First-principles data

Calculations on trigonal Ni-Cu compound Ni2Cu3 [P-3m1] with PBEsol yield a volume of 12.3 Å³/atom. With PBEsol, we obtain for Ti3WRu2 [P4/mmm] an elastic constant C33 of 363.8 GPa, an elastic constant C44 of 92.89 GPa, a Drude plasma energy (mean over directions) of 5.799 eV, a Drude plasma energy (in the basal plane) of 6.141 eV, a Drude plasma energy (along c) of 5.047 eV and a resistivity times mean free path, ρλ (mean over directions) of 8.859 10⁻¹⁶ Ω m². With HSE06, we obtain for TiMnRhSn [F-43m] a theoretical smallest direct gap of 1.369 eV. Calculations on rhombohedral Rh4Sb3AsSe4 [R3] with optB86b-vdW (remark: doubtful: it includes the strain energy of another functional's geometry) yield an energy of mixing from RhSbSe and RhAsSe in the P213 structure of 16.56 meV/atom. With HSE06, we obtain for triclinic In4S2TeSe3 [P1] a theoretical band gap of 1.85 eV. With HSE06, we obtain for tetragonal calcium magnesium bismuth hydride CaMgBiH [P4/nmm] (remark: without LO-TO splitting) a highest zone-center phonon of 766 cm-1. With r2SCAN, we obtain for tetragonal magnesium zinc oxide Mg4ZnO5 [I4/m] an electron effective mass of 0.35 m_e. With MACE-MPA-0 (machine-learned potential), we obtain for rhombohedral lutetium gallium aluminum oxide LuGa2AlO6 [R-3] a volume of 11.0 Å³/atom. Calculations on Ag2CdSnTe4 [I-42m] with PBEsol yield an elastic constant C44 of 19.17 GPa, a Poisson's ratio (Hill average) of 0.364, a longitudinal speed of sound in a polycrystal of 3.212 km/s, a transverse speed of sound in a polycrystal of 1.486 km/s and an elastic Debye temperature of 155.7 K. With r²SCAN+D3(BJ), we obtain for HP3-SiS2 a volume of 21.5 Å³/atom. In the lab, SiS2 (I-42d) shows a volume of 21.34 Å³/atom (diffraction). Calculations on tetragonal TiV3C2N2 [I4/mmm] with PBEsol yield a density of states within about 0.2 eV of the Fermi level of 0.585 states/eV per atom, a shear modulus (Hill average) of 212.0 GPa, a Young's modulus (Hill average) of 522.2 GPa, an elastic constant C11 of 696.5 GPa, an elastic constant C12 of 146.0 GPa and an elastic constant C13 of 145.8 GPa. With SevenNet-l3i5+D3(BJ) (machine-learned potential), we obtain for trigonal Li2TeF6 [P-31m] a formation energy of -2.56 eV/atom. Calculations on orthorhombic titanium molybdenum germanide TiMoGe4 [F222] with PBEsol yield a resistivity at 300 K of 53.3 μΩ cm. With revPBE0, we obtain for orthorhombic lithium rhodium oxide Li3RhO4 [Cmmm] ((010) plane strained biaxially by +2%, remaining dimensions unchanged) a magnetic moment of 0.00 μB/atom. With HSE06, we obtain for orthorhombic Cu2CdHfSe2Te2 [Fmm2] a formation energy of -0.62 eV/atom. With DD-r²SCANH, we obtain for orthorhombic scandium indium nitride Sc2In3N5 [Imm2] a theoretical smallest direct gap of 2.215 eV.